Computed values

Task: estimate the GGA-PBEsol result for orthorhombic SrCaPb2S4 (Imma) (remark: doubtful).
Answer: me* 0.32 mₑ

As measured, Br (Cmce) has a volume of 32.57 Å³/atom (123 K, diffraction).
Q: What does rVV10 give for orthorhombic Br (Immm)?
A: The V/N is 29.9 Å3/atom.

Task: estimate the PET-OMat-S (machine-learned potential) result for Ni2CuSn (Fm-3m).
Answer: heat of formation -0.14 eV per atom

Q: What does GGA-PBEsol give for Cr3Al2B2 (Cmmm) (+2% biaxial strain in the (001) plane, other dimensions held) (remark: not the ground state)?
A: The DOS near EF (about ±0.2 eV) is 0.665 states/eV per atom, the spin polarization ratio near the Fermi energy is -14.76 %, the largest on-site spin moment is 2.173 μ_B, the E(ε) − E(0) is 11.48 meV/atom and the mean in-plane stress (negative in compression) is 8.531 GPa.

Q: What does BEEF-vdW give for cubic Sr2MnReO6 (Fm-3m) (at 16 gigapascals) (remark: doubtful)?
A: The DOS near EF (about ±0.2 eV) is 0.308 states/eV per atom, the spin polarization ratio near the Fermi energy is -11.07 % and the largest on-site spin moment is 2.651 μ_B.

Q: What does WC give for cubic PdCu4Ag (F-43m) (remark: doubtful: it includes the strain energy of another functional's geometry)?
A: The heat of formation is 0.01 eV per atom.

Task: estimate the HISS+SOC result for triclinic Pb4Sb6S13 (P1) (at 1 gigapascals).
Answer: computed VBM–CBM gap 1.63 eV

Task: estimate the SG4 result for monoclinic BaMg3Ge8O20 (Pm) (remark: doubtful).
Answer: directionally averaged hole effective mass (harmonic mean) 2.647 mₑ

Experimentally, unstrained Mo3Al2C (beta-Mn type cubic, P4332) has a = 6.868 Å (single crystal, 298 K, single-crystal X-ray diffraction).
Task: estimate the r²SCAN result for cubic Mo3Al2C (P4_132) (uniaxial strain ∥ [111]: -1.6%).
Answer: unit-cell edge length a 6.842 Å, crystal density 7.338 g/cm^3, average nearest-neighbor distance ⟨dNN⟩ 2.276 Å, minimum first-shell coordination distance d_min of Al 2.536 Å and mean transverse normal strain 0.478 %

Q: What does SCAN give for hexagonal InLiO2 (P6_3/mmc)?
A: The me* is 0.33 mₑ.

Task: estimate the HSE result for orthorhombic MgZn5S6 (C222).
Answer: computed VBM–CBM gap 3.54 eV

Task: estimate the LDA result for hexagonal BiTeF (P6_3mc).
Answer: C13 24.34 GPa, C33 44.64 GPa, C44 1.94 GPa and Poisson's ratio (Voigt–Reuss–Hill average) 0.391

Task: estimate the GGA-PBEsol result for orthorhombic ordered Zr0.75Hf0.25O2 (Pmm2).
Answer: static dielectric constant κ 52.3

Task: estimate the SCAN result for hexagonal ScAgSi (P-62m).
Answer: DOS near EF (about ±0.2 eV) 0.183 states/eV per atom

Task: estimate the HSE result for Sn2Pb3Se2Te3 (Imm2).
Answer: computed VBM–CBM gap 0.29 eV

Q: What does GGA-PBEsol give for tetragonal Ta4MoIr3 (I4/mmm)?
A: The frequency of the lowest Γ-point optical mode (negative values denote imaginary frequencies) is -95.42 1/cm.

Q: What does DD-r2SCANH give for C6H2Cl2O4 (P21/c) (-1% biaxial strain in the (001) plane)?
A: The computed lowest direct band-gap energy E_dir is 3.337 eV.

Task: estimate the PET-OMat-S (machine-learned potential) result for Cr8Ni (I4/mmm).
Answer: C44 27.34 GPa, Poisson's ratio (Voigt–Reuss–Hill average) 0.387, isotropic aggregate VP 6.047 km s⁻¹, transverse elastic wave velocity in the polycrystal 2.601 km s⁻¹ and Debye temperature derived from elastic moduli 387.5 K

Task: estimate the r²SCAN result for monoclinic CsLiTeBr4Cl2 (C2) (at 4 gigapascals).
Answer: V/N 30.0 Å3/atom

Q: What does PET-OMAD-S (machine-learned potential) give for hexagonal Sc3RhPd2Ga3 (P-62m)?
A: The heat of formation is -0.90 eV per atom.

Task: estimate the rev-vdW-DF2 result for 1T-SiTe2.
Answer: DOS near EF (about ±0.2 eV) 0.513 states/eV per atom and average band velocity magnitude at EF 5.157 10⁵ m/s

Q: What does OFR2 give for SbBi3 (Im-3m)?
A: The V/N is 32.2 Å3/atom.

Task: estimate the r²SCAN result for monoclinic Nb2W2CN2 (C2) (Imm2-ordered).
Answer: DOS near EF (about ±0.4 eV) 0.356 states/eV per atom

Q: What does GGA-PBEsol give for monoclinic Ni3AgSn2Sb (Cm)?
A: The heat of formation is -0.15 eV per atom.